TPSS gives Hf2ZrNbO8 (Amm2) (remark: doubtful: it includes the strain energy of another functional's geometry) a formation energy from the elements of -3.19 eV atom⁻¹.

LDA gives TiNbAl6 (P4/mmm) a N(E) within ~0.2 eV of EF of 0.295 states/eV per atom.

PBE predicts that TiTaNb2N4 (P2/m) (at 2.5 GPa) has a N(E) within ~0.2 eV of EF of 0.465 states/eV per atom.

PBE predicts that a two-dimensional crystal of molybdenum disulphide (+2% uniaxial strain along a shortest lattice vector, other dimensions held) has a mean NN distance of 2.411 Å, a height difference Δz between the highest and lowest atoms of 3.105 Å, a shortest S–neighbor distance in the first coordination shell of 2.411 Å and a longest S bond length in the first coordination shell of 2.425 Å.

LDA gives AuInSe2 (I4/mcm) a calculated density of 9.211 g/cm³, a mean NN distance of 2.717 Å, a unit cell dimension a of 7.170 Å, a unit cell dimension c of 6.588 Å and an Au-site bond length averaged over the 14 nearest neighbours of 3.248 Å.

PBEsol predicts that MgNd2Cu2 (P4/mbm) (-1.6% biaxial strain in the (001) plane) (remark: doubtful) has a N(E) within ~0.2 eV of EF of 3.920 states/eV per atom and a strain energy per atom of 26.96 meV/atom.

LAK predicts that Li2PtC2 (P-3m1) has an atomic volume of 14.0 Å^3/atom.

LDA predicts that A15 Mo3Ge (Pm-3n) (on the lattice of Mo3Pt) has a D(EF) of 0.428 states/eV per atom.

LDA gives aluminum oxide (R3m) a minimum optical phonon frequency ω_min at the Γ point (imaginary modes negative) of 232.3 cm⁻¹.

PBE gives Fe3Co2 (I4/mmm) a magnetization M of 2.29 Bohr magnetons per atom.

PBEsol gives Cu2Cd (P6_3/mmc) (-1% uniaxial strain along [11-20]) a unit cell dimension a of 4.974 Å, a unit cell dimension c of 15.91 Å, a calculated density of 9.403 g/cm³, a mean NN distance of 2.583 Å, a shortest Cu–neighbor distance in the first coordination shell of 2.428 Å and a longest Cu bond length in the first coordination shell of 2.905 Å. In the lab, unstrained Cu2Cd (MgNi2 type, P63/mmc) shows a = 5, c = 16.17 Å.

PBEsol gives a two-dimensional crystal of InGaSe2 (+0.8% uniaxial strain along a shortest lattice vector) a calculated direct gap Eg,dir of 1.400 eV.

GFN1-xTB (tight binding) predicts that In2GaAlN4 (P3m1) (P3m1 order with 30% unlike pairs) has an energy relative to the P3m1 ordering with 20% unlike pairs of 0.103 meV/atom.

PBEsol predicts that Li4SiGeO6 (Cm) (-2.4% uniaxial strain along [001]) has an average electron effective mass of 0.57 m0.

PBEsol predicts that MgZn7Se8 (Pm) has a formation energy from the elements of -0.72 eV atom⁻¹.

PBEsol gives Pb2BiVO6 (P4/mmm) (remark: not the ground state) a unit cell dimension a of 4.159 Å, a unit cell dimension c of 8.118 Å, a calculated density of 9.108 g/cm³, a mean NN distance of 2.118 Å, a shortest Bi–neighbor distance in the first coordination shell of 2.080 Å and a longest Bi bond length in the first coordination shell of 2.268 Å.

PBE predicts that BaPbZr2O6 (Pmm2) has a calculated density of 6.841 g/cm³, a mean NN distance of 2.202 Å, a unit cell dimension a of 4.217 Å, a b of 8.425 Å, a unit cell dimension c of 4.256 Å and a Ba-site bond length averaged over the 4 nearest neighbours of 2.913 Å.

PBE gives hexagonal gallium nitride a calculated density of 5.916 g/cm³, a mean NN distance of 1.967 Å, a unit cell dimension a of 3.218 Å, a unit cell dimension c of 5.242 Å and a Ga-site bond length averaged over the 4 nearest neighbours of 1.969 Å. As measured, GaN (P63mc) has a density of 6.076 g/cm³ (single crystal, 296 K, Archimedes) and a = 3.18, c = 5.17 Å.

rev-vdW-DF2 gives AlB7P8 (P-6m2) an average electron effective mass of 0.38 m0.

PBEsol gives stannite Cu2ZnGeTe4 (+1% biaxial strain in the (001) plane, other dimensions held) a strain energy per atom of 1.860 meV/atom and an average in-plane stress (tensile positive) of 1.174 GPa.

SCAN predicts that rubidium hexachloroplumbate (Fm-3m) has an atomic volume of 29.5 Å^3/atom. When Rb2PbCl6 (Fm-3m) is measured, the volume is 29.46 Å³/atom (diffraction).

PBE predicts that Ni4Pt2Si3 (Amm2) (-0.5% uniaxial strain along [010]) has a N(E) within ~0.2 eV of EF of 0.241 states/eV per atom, a strain energy per atom of 0.133 meV/atom and a stress along the uniaxial loading direction (positive for tension) of -0.738 GPa.

HSE03 predicts that a sheet of GaSbSeTe2 (on the lattice of InSbSeTe2) (remark: doubtful) has an electron affinity (EA) of 4.53 eV.

GW (G₀W₀@PBE) predicts that t-hafnia (-2% biaxial strain in the (110) plane) has a calculated energy gap of 6.19 eV. In experiments on unstrained HfO2 (phase not stated), the band gap is 5.68 eV (approximate value).

PBEsol gives Na2TaNbO6 (Pm) an atomic volume of 12.3 Å^3/atom.

r2SCAN gives Sr2OSe (R-3m) a calculated energy gap of 2.41 eV.

optB86b-vdW predicts that NaVSe2 (R-3m) (remark: doubtful: it includes the strain energy of another functional's geometry) has a formation energy from the elements of -0.87 eV atom⁻¹.

PBE predicts that Ag8Cu7Al (P3m1) (-1.5% uniaxial strain along [11-20]) has a mean lateral strain ε_lat of 0.547 %.

LDA predicts that B3 silver bromide has an atomic volume of 27.2 Å^3/atom. Experimentally, AgBr (Fm-3m) has a volume of 24.07 Å³/atom (diffraction).

PET-OMat-S (machine-learned potential) gives Mg8S7Se (P3m1) (-0.5% uniaxial strain along [0001]) an atomic volume of 23.5 Å^3/atom.

PBEsol predicts that calcium copper oxychloride (I4/mmm) (+1.2% biaxial strain in the (001) plane) has a unit cell dimension a of 3.875 Å, a unit cell dimension c of 14.70 Å, a calculated density of 3.710 g/cm³, a mean NN distance of 2.313 Å, a shortest O–neighbor distance in the first coordination shell of 1.938 Å and a longest O bond length in the first coordination shell of 1.938 Å. In experiments on unstrained Ca2CuO2Cl2 (tetragonal K2NiF4-type, I4/mmm), a = 3.867, c = 15.041 Å (300 K, diffraction).

rVV10 gives MoVS2Te2 (P3m1) a magnetization M of 0.13 Bohr magnetons per atom.